Compound; Space group; System; Method; Remark; net magnetic moment μ [μ_B/atom]; lab value
Co1 Fe1 Ni1 Pd1; Pmmm, No. 47; -; revTPSS; -; 1.4; Fe0.25Co0.25Ni0.25Pd0.25 (alloy, Fm-3m): saturation moment per atom = 1.458 μB (50 K, isothermal magnetization curve)
Cr1 Se2; -; freestanding sheet, two layers, parallel, Se over Cr; r2SCAN+rVV10; -; 0.8; -
Al2 Co1 Ni1; P4/mmm, No. 123; -; TPSS; -; 0.2; -
Fe1 Mo1; Pm-3m, No. 221; 1 + 1 superlattice; r2SCAN; -; 1.1; -
C1 Cr4 N3; Cmmm, No. 65; -; LDA; not the ground state; 0.7; -
Cr1 P2 Ta1; Imm2, No. 44; -; PBEsol; doubtful; 0.0; -
FeCoB2; Pmma; 1 + 1 superlattice; PBE; -; 0.2; -
As2 Cr1 Mn1 Ni2; Pmm2, No. 25; 1 + 1 superlattice; PBEsol; -; 0.7; -
C1 Cr1 Fe1 N1; P-6m2, No. 187; 3 + 3 superlattice; BLYP; -; 0.7; -
Cr2 Se2 Te1; -; freestanding sheet, two layers, turned 180°, Te over Se; r2SCAN+rVV10; -; 1.2; -
Mo1 Nb1 S1 Se1 Te2; P3m1, No. 156; 2 + 2 superlattice; PBE; -; 0.0; -
FeNiSeTe; P3m1; 1 + 1 superlattice; r2SCAN; doubtful; 0.5; -
Fe1 I2; -; freestanding sheet, two layers, parallel, I over Fe; rev-vdW-DF2; -; 1.3; -
Co1 Mo1 Ta2; Fm-3m, No. 225; -; LDA; -; 0.2; -
Co2 Mn1 Ni1 Y2; Pmma, No. 51; 1 + 1 superlattice; r2SCAN; -; 0.8; -
O6 Ru1 Sn2 Zr1; R3m, No. 160; -; r2SCAN; -; 0.2; -
Ti2FeNiSn2; P-4m2; 2 + 2 superlattice; LDA; -; 0.3; -
S2 V1; -; freestanding sheet; PBE+D3(BJ); -; 0.3; -
Co4 Ir1 Pd1 Pt2; P2/m, No. 10; 1 + 1 superlattice; LDA; -; 1.0; -
O4 Ti1 V1; P-42_1m, No. 113; 2 + 2 superlattice; LDA; -; 0.2; -
C15 HfFe2; Fd-3m; -; LDA (VWN); -; 1.0; saturation moment per atom = 0.973 μB (MgCu2 type)
Fe4PdPtNi2; P4/mmm; 1 + 1 superlattice; PBEsol; -; 1.6; -
HfMoV2O8; C222; 1 + 1 superlattice; r2SCAN; -; 0.3; -
Fe3 Ge2 Mn3; P-6m2, No. 187; -; PBEsol; -; 1.2; -
K1 La1 O6 Ru2; P4/mmm, No. 123; -; PBEsol; doubtful; 0.1; -
Co1 Fe2 Pt3 Rh2; Pmm2, No. 25; -; rSCAN; -; 1.3; -
Fe1 Mg1 O8 S2; Amm2, No. 38; 2 + 2 superlattice; PBEsol+U; -; 0.3; -
Cl2 F2 Ti1 Zr1; P-6m2, No. 187; 1 + 1 superlattice; LDA; doubtful; 0.2; -
C15 HfCo2; Fd-3m, No. 227; -; optB88-vdW; -; 0.1; -
VSe2; P-3m1; -; PBE+D3(BJ); not the ground state; 0.1; -
EuCd2Sb2; P-3m1; -; PBE; -; 1.4; saturation moment per atom = 1.4 μB (trigonal, single crystal, in a saturating field, 2 K, isothermal magnetisation)
NiClBr; -; sheet; LDA (VWN)+U; -; 0.7; -